First-principles data

[PBEsol] Ru2PtGa3 in Cmmm, (010) facet, 12.7 Å thick: DOS within ~0.2 eV of E_F = 0.474 states/eV per atom
[PBEsol] BaAuSbSe3 in P21/m, Cd_Sb, 1 in every 4 substituted: DOS within ~0.4 eV of E_F = 0.165 states/eV per atom
[ωB97X] KCr3S5 in C2/m, neutral Vac_S (site 4 of 5), supercell size: 36 atoms (remark: not the ground state; doubtful): calculated largest gap near E_F = 5.288 eV
[r2SCAN] Ru3Ni2Cu in C2: DOS within ~0.4 eV of E_F = 1.217 states/eV per atom
[r2SCAN+D3(BJ)] Mo3VS6Se2 in Imm2, Te substituting for Se, 1 in 4: unit cell dimension a = 3.217 Å, lattice parameter b = 24.89 Å, unit-cell edge length c = 5.571 Å, mean dopant-site bond length (CN = 3) = 2.697 Å, relative variation of the volume per atom = 1.825 %
[r2SCAN] HfTiInN in P-3m1, (11-20) facet, 7.9 Å thick: work function = 3.46 eV
[PBEsol] MgAuIn in F-43m, (110) facet, 4.5 Å thick: work function = 3.96 eV
[rev-vdW-DF2] PtNi3CuAl3 in P4mm, Pd_Pt, 1 in every 4 substituted: DOS within ~0.4 eV of E_F = 0.416 states/eV per atom
[HSE06] CaTi2O4-type iron chromite (remark: doubtful): calculated largest gap near E_F = 2.628 eV [experiment: FeCr2O4 (Fddd): band gap = 2.5 eV (single crystal, 10 K, optical conductivity onset from reflectivity)]
[PBEsol] Sr3MgIn2, thin (110)-oriented layer, thickness t ≈ 9 Å: calculated band gap E_g = 0.00 eV
[r2SCAN+rVV10] dimolybdenum carbide in I4/mcm: volume per atom = 11.6 Å^3/atom
[LDA] Ca5PdAu4 in P4/mmm, (110) surface, 10.0 Å film (remark: doubtful: it includes the strain energy of another functional's geometry): E_surf = 1.00 J/m2
[TM] TiAgCuAl in P4mm, (110) facet, 4.0 Å thick: DOS within ~0.2 eV of E_F = 1.106 states/eV per atom
[PBEsol] Pt4CoZn3 in Fmmm (remark: doubtful: it relaxed to a cell whose proportions differ from the given one's by over 8%): volume per atom = 13.7 Å^3/atom
[PBEsol] Mo2NiAl5 in P4/mmm, Re_Mo (next to 12 Al), 1 in every 8 substituted: DOS within ~0.4 eV of E_F = 0.648 states/eV per atom
[HSEsol] Co3Zn in R-3m, (10-10) surface, 6.5 Å film: DOS within ~0.2 eV of E_F = 0.210 states/eV per atom, degree of spin polarisation around E_F = 17.41 %, maximum local spin moment = 2.228 μ_B
[HSE06] Zn8SSeTe6 in Pmm2, neutral Vac_Te (site 2 of 3), supercell size: 32 atoms: calculated largest gap near E_F = 2.253 eV, calculated E_LUMO − E_HOMO = 2.253 eV
[PBEsol] NbRh in P21/m, (010) facet, 9.1 Å thick: E_surf = 2.52 J/m2
[PBEsol] In2Al2AsSb3 in P3m1, (11-20) facet, 4.4 Å thick: calculated direct band gap = 1.535 eV
[PET-OMat-S (machine-learned potential)] PtPdNi4 in F-43m, neutral H_i, 24-atom supercell, elemental reference states: ΔE_f = 0.13 eV
[r2SCAN+D3(BJ)] LaScBi2O6 in R3, N_O (site 2 of 2), 1 in every 24 substituted: net spin magnetic moment per cell = 1 μ_B, maximum local spin moment = 0.627 μ_B
[PBEsol] Y5Sc4Rh4 in I4/m: C33 = 98.71 GPa, C44 = 24.84 GPa, Hill-averaged Poisson ratio = 0.405, polycrystalline longitudinal elastic wave velocity v_l = 4.118 km/s, polycrystalline shear wave velocity = 1.643 km/s, Debye temperature (elastic) = 197.8 K
[WC] Cu4ZnCdSn2S8 in C2 (remark: doubtful: it includes the strain energy of another functional's geometry): ΔE_f = -0.45 eV/atom
[AM05] FeBi2HfO6 in P21/c (remark: doubtful: it includes the strain energy of another functional's geometry): ΔE_f = -1.77 eV/atom